Simulation summary

Q: What does HSE06+D3 give for diphosphoryl tetrafluoride (P2O3F4) [Pcca]?
A: The magnetic moment is 0.00 μB per atom.

Task: estimate the derived from diffusion Monte Carlo on cohesion (with LDA's fixed nodes) and from the RPA on formation and cohesion (on r²SCAN's orbitals) result for lithium carbodiimide (Li2CN2) [I4/mmm].
Answer: shortfall of the RPA's cohesive energy 0.23 eV per atom

Q: What does r²SCAN+U give for vanadium molybdenum oxide (V3MoO6) [Pna21]?
A: The volume is 11.2 Å³ per atom.

Q: What does r²SCAN give for CsNaCdS2 [I-4m2]?
A: The formation energy is -1.16 eV per atom.

Q: What does r²SCAN give for beta-BaCu2S2?
A: The volume is 19.1 Å³ per atom.
Experimentally, BaCu2S2 (Pnma) has a volume of 19.51 Å³/atom (diffraction).

Q: What does r²SCAN give for the (2 1 0) face of Ta2NbRe intermetallic [Fm-3m]?
A: The surface energy is 3.14 J/m².

Q: What does r²SCAN give for thorium iron silicide (ThFeSi3) [I4mm]?
A: The shear strain at the peak stress is 28 % and the ideal shear strength of the (001) planes along a is 14.94 GPa.

Task: estimate the the RPA on the bulk modulus (on r²SCAN's orbitals) result for Sc4AgAl3 intermetallic [Pmmm].
Answer: bulk modulus by the RPA 81.4 GPa

Task: estimate the r²SCAN result for Ca4O(PO4)2 [P21].
Answer: magnetic moment 0.00 μB per atom

Task: estimate the r²SCAN+rVV10 result for barium neodymium indium oxide (BaNdInO4) [P21/c].
Answer: formation energy -2.87 eV per atom

Q: What does r²SCAN+U give for SrAg2MnV2O8 [C2/c]?
A: The theoretical band gap is 1.99 eV.

Q: What does r²SCAN give for AgAsO2 [C2]?
A: The formation energy is -0.89 eV per atom.

Q: What does r²SCAN give for the (1 0 -1) face of V3Si2O8 [P21/c]?
A: The surface energy is 1.07 J/m².

Task: estimate the r²SCAN result for NiRh2Se4 [C2/m].
Answer: shear modulus 39 GPa and Young's modulus 100 GPa

Task: estimate the the RPA on the bulk modulus (on r²SCAN's orbitals) result for titanium nickel oxide (Ti3NiO) [Cmcm].
Answer: bulk modulus by the RPA 176 GPa

Q: What does r²SCAN give for PrNi [Cmcm]?
A: The formation energy is -0.24 eV per atom.
In experiments on it, the formation enthalpy is -56.2 kJ/mol, or -0.291 eV/atom (298 K, high temperature calorimetry).

Q: What does r²SCAN give for ordered K0.125Na0.875AlSiO4 [P1]?
A: The magnetic moment is 0.00 μB per atom.

Q: What does r²SCAN give for lithium vanadium oxide (LiV3O6) [R3]?
A: The formation energy is -2.61 eV per atom.

Q: What does r²SCAN give for the (310) surface of MgAl2S4 [Fd-3m]?
A: The surface energy is 0.60 J/m².

Task: estimate the r²SCAN+DMFT at 600 K result for MnGe2Se4 [Pnma] (double counting: following, bands: r2scan, kelvin: 600).
Answer: magnetic ions' share of the states at the poorer edge of the gap by DMFT, taken as 0 if there is no gap or a wide band sets it 2 %

Q: What does r²SCAN give for yttrium iridium oxide (Y2IrO6) [P212121]?
A: The largest atomic moment is 1.05 μB, the magnetisation is 0.00 T and the lead of parallel spins over the best other order is -39 meV per magnetic atom.

Q: What does r²SCAN+U give for copper zinc oxide (Cu2ZnO4) [I41/amd]?
A: The shear modulus is 40 GPa and the Young's modulus is 106 GPa.

Task: estimate the r²SCAN result for cadmium tetraphosphide (CdP4) [P21/c].
Answer: bulk modulus 64 GPa

Task: estimate the r²SCAN+rVV10 result for P4N4F8 [P21/c].
Answer: density 2.58 g/cm³, energy above competing phases -79 meV/atom and cohesive energy 4.49 eV/atom
Experimentally, P4N4F8 (P21/c) has a density of 2.239 g/cm³ (cyclic tetramer).

Q: What does r²SCAN+rVV10 give for the (10-10) face of lead(II) telluride (PbTe) [P63/mmc]?
A: The surface energy is 0.39 J/m².

Task: estimate the PBEsol+DMFT at 600 K result for cadmium vanadium oxide (CdVO3) [Pnma].
Answer: magnetic ions' share of the states at the poorer edge of that gap 80 %

Task: estimate the r²SCAN result for BaMgPF [P4/nmm].
Answer: shear modulus 31 GPa and Young's modulus 78 GPa

Task: estimate the r²SCAN result for barium lanthanum ruthenium oxide (Ba2LaRuO6) [C2/m].
Answer: magnetic moment 0.00 μB per atom

Task: estimate the r²SCAN result for Fe7Ga intermetallic [I4/mmm].
Answer: magnetisation μ0M in r2SCAN 2.20 T, self-consistent anisotropy field in r2SCAN 0.4 T, self-consistent bound on the energy product in r2SCAN 603 kJ/m³ and self-consistent magnetic hardness κ in r2SCAN 0.31

Q: What does r²SCAN give for the (0 3 1) face of YCoNi intermetallic [Imma]?
A: The surface energy is 1.60 J/m².

Q: What does HSE give for TaNbO4 [I41]?
A: The theoretical least direct gap is 1.50 eV.

Q: What does r²SCAN give for lanthanum zirconium tantalum oxide (LaZrTa3O11) [P6322]?
A: The formation energy is -3.39 eV per atom.